DFT results

We ran GFN1-xTB (tight binding) on ordered Si0.5Ge0.25Sn0.25 (space group P3m1) (biaxial ε∥ = -3%, (10-10) plane) and found that its volume is 24 Å³/atom.
We ran r2SCAN+D3(BJ) on Sr3Ca3GeO8 (space group C2/m) (-1.5% biaxial strain in the (001) plane) and found that its calculated band gap is 2.5 eV.
We ran HSE12s on CaMg2Al2 (space group I4/mmm) and found that its volume is 24 Å³/atom.
We ran HSE06 on Co2Ag3 (space group R-3m) (remark: doubtful: it relaxed to a cell whose proportions differ from the given one's by over 8%) and found that its calculated band gap is 0.0 eV.
When ordered Sn0.5Ge0.2Si0.3 (space group R3m) is calculated with GGA-PBEsol, the Debye temperature derived from elastic moduli is 252.1 K.
We ran GGA-PBEsol on zinc-blende ZnTe (uniaxial ε_[110] = +2.4%, ε⊥ = 0) and found that its calculated minimum direct energy gap is 1.083 eV. In experiments on unstrained ZnTe (F-43m), the band gap is 2.26 eV (298 K).
We ran r²SCAN on CaS2 (space group I4/mcm) and found that its ΔEf is -1.6 eV atom⁻¹.
When SbAlSe3 (space group R3m) is calculated with TASK, the mh* (harmonic average over directions) is 0.591 mₑ.
When Cu2TaMg (space group P4/mmm) (at the lattice parameters of MgTaRu2) is calculated with GGA-PBEsol, the min. optical phonon freq. at Γ (imag. as negative) is 138.7 cm⁻¹.
When Mg2Au2Y (space group I4/mmm) is calculated with r²SCAN, the ΔEf is -0.7 eV atom⁻¹.
When NbSe (space group P-6m2) is calculated with OFR2, the volume is 18 Å³/atom.
When BiFe2SbO8 (space group Immm) (uniaxial ε_[100] = +2.4%, ε⊥ = 0) is calculated with SevenNet-0 (machine-learned potential) (remark: without LO-TO splitting), the highest-frequency Γ mode without LO–TO splitting is 633 cm⁻¹.
We ran GGA-PBEsol on Ac2NOBr (space group P3m1) and found that its static εr is 12.
We ran r2SCANh+SOC on NbAs2 (space group C2/m) (biaxial ε∥ = +1%, (001) plane) (remark: doubtful) and found that its calculated minimum direct energy gap is 0.380 eV.
We ran EV93 on LiO (space group P-6m2) (strained +4.5% in shear between [0001] and [11-20]) and found that its calculated minimum direct energy gap is 2.849 eV. When unstrained LiO (P63/mmc) is measured, the optical gap is 3.0 eV (powder, 295 K, UV/Vis diffuse reflectance).
We ran r2SCAN+rVV10 on AuPd4Hf (space group F-43m) and found that its electronic DOS in a window of about ±0.2 eV centered on the Fermi energy is 0.396 states/eV per atom.
We ran HSE06 on MgCu2Zn (space group Cmmm) (on the lattice of MgPd2Zn) and found that its calculated band gap is 0.0 eV.
We ran GGA-PBEsol on CaAgSn3 (space group I4mm) and found that its volume is 27 Å³/atom.
When Al4Cu3Ti (space group P4/mmm) is calculated with MS-PBEl, the electronic DOS in a window of about ±0.2 eV centered on the Fermi energy is 0.463 states/eV per atom.
When CdBaOS (space group P63mc) is calculated with PET-OMAD-S+D3(BJ) (machine-learned potential), the volume is 22 Å³/atom.
When Cu3Ge (space group Pm-3m) is calculated with GGA-PBEsol, the λep is 0.318 and the 300 K electron mean free path is 12.90 nm.
When Cs2P2SO5 (space group Imm2) is calculated with PET-OMat-S (machine-learned potential), the volume is 25 Å³/atom.
We ran mBEEF on Ir4Sb4TeSe3 (space group R3) and found that its volume is 20 Å³/atom.
When KAgPtF6 (space group P312) is calculated with r²SCAN (remark: doubtful), the conduction-band effective mass is 4.80 mₑ.